Simulation summary

According to DFT (r2SCAN), Ag4Zn2Si2Se3S5 (P1, #1) (+3% uniaxial strain along [100]) has a static dielectric constant of 9.2. At the hybrid DFT (HSE06) level, FrK2F3 (P-3m1, #164) (+1.2% uniaxial strain along [0001]) shows a theoretical smallest direct gap of 7.134 eV, an energy relative to the unstrained cell of 0.317 meV/atom and a uniaxial stress, positive in tension of 0.377 GPa. According to DFT (PBEsol), rhombohedral perovskite KNbO3 (-2% biaxial strain in the (11-20) plane) has an energy relative to the unstrained cell of 8.656 meV/atom and a mean in-plane stress, positive in tension of -5.875 GPa. At the BEEF-vdW level, CdNbNi2 (P4/mmm, #123) (on the lattice of CdNbPt2) shows a theoretical band gap of 0.00 eV. At the PET-MAD-S 1.6 (machine-learned potential) level, CsZnAs (C2/m, #12) shows a formation energy of -0.55 eV/atom. According to DFT (r2SCAN), Sr2ZnO3 (Pnma, #62) (+2% biaxial strain in the (100) plane) has a longest distance from O to its first shell of neighbours of 2.036 Å and a strain normal to the (100) plane of -1.640 %. According to PET-OMat-S (machine-learned potential), MgHgZn2S4 (I-42m) (remark: without LO-TO splitting) has a highest zone-center phonon of 357 cm-1. According to hybrid DFT (HSE06), LiSc2TaO6 (R3) (+1.5% biaxial strain in the (0001) plane) (remark: without LO-TO splitting) has a highest zone-center phonon of 749 cm-1. According to DFT (r2SCAN), Ru3NiSi2 (P-4m2, #115) has a formation energy of -0.22 eV/atom. At the MS0 level, trigonal BaSi2 (P-3m1, #164) shows a theoretical band gap of 0.00 eV. When BaSi2 (orthorhombic) is measured, the band gap is 1.3 eV (polycrystal, resistivity vs temperature). According to vdW-DF-C09, TaGe2 (P6222, #180) (+2.25% shear strain between [0001] and [1-100]) has a theoretical band gap of 0.00 eV. Measurements on unstrained TaGe2 (C40, P6222) find a band gap of 0 eV (a metal, no gap). At the DFT (r2SCAN) level, CaSnS2 (P4/mmm, #123) shows a lowest optical phonon at the zone centre (negative if imaginary) of -65.15 cm⁻¹. According to hybrid DFT (HSE06), Sr3VPO8 (R3m, #160) (at 10 GPa) (remark: without LO-TO splitting) has a highest zone-center phonon of 1087 cm-1. At the r²SCAN+D3(BJ)-ATM+SOC level, Cd3Zn2Se2Te3 (Imm2, #44) (+1% biaxial strain in the (010) plane) shows a theoretical band gap of 0.81 eV. At the SG4 level, δ-AuSn (P63/mmc, #194) shows a lowest optical phonon at the zone centre (negative if imaginary) of 55.48 cm⁻¹. At the DFT (r2SCAN) level, Sc2Zr2Ag (I4/mmm, #139) shows a density of states within about 0.2 eV of the Fermi level of 1.318 states/eV per atom. At the DFT (PBEsol) level, SrI2 (P-62m, #189) shows a theoretical band gap of 2.94 eV. At the PET-OMAD-S (machine-learned potential) level, RhPb2 (Fm-3m, #225) (remark: without LO-TO splitting) shows a highest zone-center phonon of 124 cm-1. According to PET-OMat-S (machine-learned potential), Pb4AsSbBr2 (P2/m, #10) has a bulk modulus of 33 GPa. At the DFT (r2SCAN) level, CrVCoSi (F-43m) shows a bulk modulus of 253 GPa. At the DFT (r2SCAN) level, CdPbTeO6 (P312) (remark: doubtful) shows a hole mass (harmonic mean over directions) of 1.425 m_e. At the hybrid DFT (HSE06) level, ZrAu3 (P63/mmc, #194) shows a density of states within about 0.2 eV of the Fermi level of 0.535 states/eV per atom. According to DFT (PBEsol), MoPt2Au2 (P-3m1) (+2% uniaxial strain along [1-100]) (remark: without LO-TO splitting) has a highest zone-center phonon of 230 cm-1. At the DFT (r2SCAN) level, TiNiAl2 (Cmcm, #63) shows a density of states within about 0.2 eV of the Fermi level of 0.522 states/eV per atom, a shear modulus (Hill average) of 76.34 GPa, a Young's modulus (Hill average) of 193.8 GPa, a Poisson's ratio (Hill average) of 0.269, a longitudinal speed of sound in a polycrystal of 7.205 km/s and a transverse speed of sound in a polycrystal of 4.048 km/s. At the r²SCAN+SOC level, Nb2Mo2CN3 (P3m1, #156) shows a volume of 10.5 Å³/atom. At the DFT (PBEsol) level, SrPtSb (P-6m2, #187) shows a formation energy of -0.93 eV/atom. At the GW (G₀W₀@PBEsol) level, NiCu (Pm-3m, #221) shows a theoretical band gap of 0.00 eV. At the MS0 level, VPt4 (I4/m, #87) (remark: doubtful: it includes the strain energy of another functional's geometry) shows a formation energy of -0.44 eV/atom. According to hybrid DFT (HSE06), LiGeNO (Pmmn, #59) has a theoretical band gap of 3.38 eV. At the DFT (PBEsol) level, AlIn3Si2S2 (C2, #5) (remark: doubtful) shows a mean electronic relative permittivity of 11.72 and a long-wavelength refractive index (mean over directions) of 3.424. According to hybrid DFT (HSE06), GaAl2N3 (P63mc) (+1% biaxial strain in the (0001) plane) has a theoretical band gap of 4.52 eV. Measurements on GaAl2N3 (alloy, P63mc) find a band gap of 4.87 eV (film, optical transmittance and reflectance). At the vdW-DF-cx level, Ti2Mo2C3 (I4/mmm, #139) shows a density of states within about 0.2 eV of the Fermi level of 0.541 states/eV per atom.